Formula; Symmetry; System; Method; Volume [Å³/atom]; measured
chalcopyrite-type SnZnP₂; -; -; PBEsol; 22.3; -
GaAlSb2; P3m1; -; LDA; 28.0; -
KSnS2; R-3m; +2% uniaxial strain along [0001]; PBE; 26.8; unstrained KSnS2 (R-3m): volume = 24.89 Å³/atom (diffraction)
hafnium vanadium titanium nitride HfVTiN₃; P3m1, trigonal; -; PBE; 10.1; -